Simulation summary

crystal & space group & system & method & remark & magnetization M [Bohr magnetons per atom] & experiment \\
\hline
ordered EuCd$_{0.5}$Zn$_{0.5}$ & P4/mmm & - & PBEsol & - & 3.5 & - \\
CoCu$_{2}$Ni & Cmmm & - & revPBE & - & 0.5 & - \\
Mn6CuAl & P4/mmm & - & PBEsol & doubtful & 0.8 & - \\
CrNbO$_{4}$ & I$\bar{4}$m2 & - & r2SCAN+rVV10 & - & 0.5 & - \\
Ca$_{3}$MnO$_{4}$ & C2/m & - & LDA+U & - & 0.6 & - \\
TiCo$_{2}$Bi & Fm$\bar{3}$m & constrained to the TiCo$_{2}$Sn lattice & LDA & - & 0.0 & - \\
LiFe$_{6}$Ge$_{3}$Si & R3m & -3.6% strain along [0001], no Poisson relaxation & PBE & - & 0.8 & - \\
Ni & Fm-3m & - & PBE & doubtful & 0.0 & saturation moment per atom = 0.6 μB (fcc) \\
NiSeO$_{3}$ & Pnma & - & PBE+U & - & 0.0 & - \\
MnNiCl4 & - & sheet & PBEsol & - & 1.2 & - \\
Sc$_{4}$Co$_{4}$Ge$_{5}$Si$_{2}$ & I4/mmm & - & PBE & - & 0.0 & - \\
Fe$_{2}$PtNi & Pmmm & uniaxially strained by +2.4% along [010] & PBEsol & - & 1.6 & - \\
Mn$_{6}$PtNi$_{5}$ & P2/m & -3.6% isotropic strain within the (010) plane & PBEsol & - & 2.2 & - \\
double perovskite FeMn$_{2}$ReO$_{6}$ & - & - & PBE+U & - & 0.0 & saturation moment per atom = 0.5 μB (magnetisation) \\
NiO & R$\bar{3}$m & uniaxially strained by +1.2% along [0001] & PBEsol & - & 0.0 & - \\
In$_{2}$Mn$_{2}$O$_{7}$ & Fd$\bar{3}$m & - & r2SCAN & - & 0.5 & - \\
CoNiCuSn & P21/m & +1.5% uniaxial strain along [001], other dimensions held & PBE & - & 0.3 & - \\
Ag3Co3Sn2 & R3m & spins ferromagnetic & TPSS & - & 0.3 & - \\
alpha-Fe2O3 & R-3c & spins ferromagnetic & LDA & - & 1.4 & Fe2O3 (α (hematite), R-3c): saturation moment per atom = 0.002 μB (in a saturating field, along perpendicular to [111], weak ferromagnetic moment of canted antiferromagnet) \\
NaMnF$_{3}$ & Pm$\bar{3}$m & - & PBE & not the ground state & 1.0 & - \\
VSnS$_{4}$ & P3m1 & -1.5% isotropic strain within the (0001) plane & PBEsol & - & 0.2 & - \\
Mn3IrAl3Sn & P-6m2 & -0.8% biaxial strain in the (0001) plane & LDA & - & 0.6 & - \\
CaCr2Si2O8 & P-3c1 & - & PBE+U & - & 0.0 & - \\
HfVN2 & P4/mmm & on the lattice of HfNbN2 & r2SCAN & - & 0.6 & - \\